Computed values

1. YInO3 in P63cm: DSH calculated maximum gap around the Fermi energy 4.698 eV, calculated ε(lowest unoccupied) − ε(highest occupied) 4.698 eV [measured: band gap = 3.8 eV (powder, diffuse reflectance edge)]
2. β-TaNO in P2₁/c, monoclinic: LDA calculated maximum gap around the Fermi energy 1.802 eV, calculated ε(lowest unoccupied) − ε(highest occupied) 1.802 eV [measured: band gap = 2.4 eV (powder, diffuse reflectance)]
3. Hg2ZnS3 in C2: PBEsol calculated maximum gap around the Fermi energy 1.350 eV, calculated ε(lowest unoccupied) − ε(highest occupied) 1.350 eV
4. Cs₂AgCuBr₆ in I4/mmm, tetragonal: HSE06 calculated maximum gap around the Fermi energy 2.679 eV, calculated ε(lowest unoccupied) − ε(highest occupied) 0.467 eV
5. Pb₆SnSSe₆ in Cm, monoclinic, neutral Se vacancy (site 2 of 6), 42-atom cell: HSE06 calculated maximum gap around the Fermi energy 0.487 eV, calculated ε(lowest unoccupied) − ε(highest occupied) 0.487 eV
6. MgAg₂SiS₄ in I-42m, tetragonal: LDA calculated maximum gap around the Fermi energy 1.188 eV, calculated ε(lowest unoccupied) − ε(highest occupied) 1.188 eV
7. Ga₂Al₄As₅Sb in R3, rhombohedral, Ge-on-Al substitution (next to 4 As), 1 in 16: r2SCAN calculated maximum gap around the Fermi energy 0.589 eV, calculated ε(lowest unoccupied) − ε(highest occupied) 0.000 eV
8. CuHgF₅ in C2/m, monoclinic: HSE03 (remark: doubtful) calculated maximum gap around the Fermi energy 2.087 eV
9. Ag3PSe4 in Pmn21, Sn substituting for Ag (site 1 of 2), 16.7% Sn: MS2 calculated maximum gap around the Fermi energy 0.663 eV, calculated ε(lowest unoccupied) − ε(highest occupied) 0.000 eV
10. In₇AlAs₈ in I-4m2, tetragonal, Sn-on-In substitution (site 2 of 2), 1 in 14: HSE06 calculated maximum gap around the Fermi energy 0.389 eV, calculated ε(lowest unoccupied) − ε(highest occupied) 0.000 eV
11. Ca₄Mg₃H₁₄ in P31m, trigonal, neutral Mg vacancy, 63-atom cell: DD-r²SCANH calculated maximum gap around the Fermi energy 4.688 eV, calculated ε(lowest unoccupied) − ε(highest occupied) 4.688 eV
12. orthorhombic CaTiO₃ in Pnma, orthorhombic: DSH calculated maximum gap around the Fermi energy 4.998 eV, calculated ε(lowest unoccupied) − ε(highest occupied) 4.998 eV [measured: band gap = 3.6 eV (approximate)]
13. BaSrMg2Bi4 in I4mm, As substituting for Bi (site 2 of 3), 1 in 20: HISS (remark: doubtful: the k-points may have missed a band edge, or a crossing of bands) calculated maximum gap around the Fermi energy 0.219 eV, calculated ε(lowest unoccupied) − ε(highest occupied) 0.219 eV
14. AgSbS₂ in P-1, triclinic: HSE06 calculated maximum gap around the Fermi energy 2.134 eV, calculated ε(lowest unoccupied) − ε(highest occupied) 2.134 eV [measured: AgSbS2 (phase not stated): band gap = 1.73 eV]
15. CsRb₄I₅ in R-3m, rhombohedral, Tl-on-Rb substitution (site 2 of 2), 1 in 12: PBEsol+D3(BJ) calculated maximum gap around the Fermi energy 3.600 eV, calculated ε(lowest unoccupied) − ε(highest occupied) 3.600 eV
16. Be₂SnSiAs₄ in I-4, tetragonal, Bi-on-As substitution, 12.5% Bi: WC calculated maximum gap around the Fermi energy 0.289 eV, calculated ε(lowest unoccupied) − ε(highest occupied) 0.289 eV
17. chalcopyrite MgSiAs₂, Pd-on-Si substitution, 1 in 16: PBEsol (remark: doubtful: the moment doesn't fit the electron count, so bands are partly filled on this k-mesh) calculated maximum gap around the Fermi energy 0.314 eV, calculated ε(lowest unoccupied) − ε(highest occupied) 0.000 eV [measured: undoped MgSiAs2 (I-42d): optical gap = 1.83 eV (at an unstated temperature)]
18. Al₅As₄Sb in Cm, monoclinic, neutral As vacancy (site 4 of 4), 50-atom cell: r²SCAN+D4 calculated maximum gap around the Fermi energy 0.500 eV, calculated ε(lowest unoccupied) − ε(highest occupied) 0.500 eV
19. Mg₅Ni₃O₈ in R-3m, rhombohedral, neutral Mg vacancy (site 1 of 3), 32-atom cell: DD-r²SCANH calculated maximum gap around the Fermi energy 1.818 eV, calculated ε(lowest unoccupied) − ε(highest occupied) 0.000 eV, net μ_spin per cell 10 Bohr magnetons, maximum spin magnetic moment on a single atom 1.732 Bohr magnetons
20. Cd₃SeTe₂ in P-4m2, tetragonal, P-on-Te substitution (site 2 of 3), 1 in 8: HSE06 calculated maximum gap around the Fermi energy 1.202 eV, calculated ε(lowest unoccupied) − ε(highest occupied) 0.000 eV
21. Ag2CdZn3Ga2S8 in P1, Cl substituting for S (site 2 of 8), 1 in 16: HSE06 calculated maximum gap around the Fermi energy 1.574 eV, calculated ε(lowest unoccupied) − ε(highest occupied) 0.454 eV, net μ_spin per cell 1 Bohr magnetons, maximum spin magnetic moment on a single atom 0.259 Bohr magnetons
22. MgSiO₃ ilmenite, Pb-on-Si substitution, 1 in 8: HSE06 calculated maximum gap around the Fermi energy 5.239 eV, calculated ε(lowest unoccupied) − ε(highest occupied) 5.239 eV [measured: undoped MgSiO3 (enstatite, Pbca): band gap = 8.8 eV (300 K, normal-incidence specular reflectance)]
23. spinel ZnGa₂O₄ in Fd-3m, cubic, Se-on-Ga substitution, 1 in 8: PBEsol (remark: doubtful) calculated maximum gap around the Fermi energy 1.440 eV
24. Hf₂N₂O in I4/mmm, tetragonal, P-on-N substitution, 1 in 10: DD-PBE0 calculated maximum gap around the Fermi energy 2.591 eV, calculated ε(lowest unoccupied) − ε(highest occupied) 2.591 eV
25. SrGa₄O₇ in C2/c, monoclinic, Sn-on-Ga substitution (site 1 of 2), 1 in 8: WC calculated maximum gap around the Fermi energy 2.324 eV, calculated ε(lowest unoccupied) − ε(highest occupied) 0.000 eV
26. Tl₂InBiBr₆ in R3, rhombohedral, neutral O in an interstitial position, 30-atom cell: DD-r²SCANH calculated maximum gap around the Fermi energy 2.405 eV, calculated ε(lowest unoccupied) − ε(highest occupied) 2.405 eV
27. PbZrO₃ in Pbam, orthorhombic, Sn-on-Pb substitution (8-fold site), 1 in 8: HSE06 calculated maximum gap around the Fermi energy 3.467 eV, calculated ε(lowest unoccupied) − ε(highest occupied) 3.467 eV
28. Li₂CeN₂ in P-3m1, trigonal, O-on-N substitution, 1 in 12: HSE06 calculated maximum gap around the Fermi energy 1.818 eV, net μ_spin per cell 1 Bohr magnetons, maximum spin magnetic moment on a single atom 0.325 Bohr magnetons
29. Ge₅Si₁₁ in Cm, monoclinic: rVV10 calculated maximum gap around the Fermi energy 0.574 eV, calculated ε(lowest unoccupied) − ε(highest occupied) 0.574 eV
30. Cd₇Se₅Te₂ in R3m, rhombohedral, Li-on-Cd substitution (site 7 of 7), 1 in 21: HSE06 (remark: doubtful) calculated maximum gap around the Fermi energy 1.077 eV
31. In₄GaPSb₄ in Cm, monoclinic: HSE06 calculated maximum gap around the Fermi energy 0.326 eV, calculated ε(lowest unoccupied) − ε(highest occupied) 0.326 eV
32. ZrTi2Sn2Se10, neutral Se vacancy (next to 1 Sn and 2 Ti) in a sheet, 30-atom cell: HSEsol (remark: doubtful: the moment doesn't fit the electron count, so bands are partly filled on this k-mesh) calculated maximum gap around the Fermi energy 0.651 eV, calculated ε(lowest unoccupied) − ε(highest occupied) 0.000 eV, net μ_spin per cell 1 Bohr magnetons, maximum spin magnetic moment on a single atom 0.500 Bohr magnetons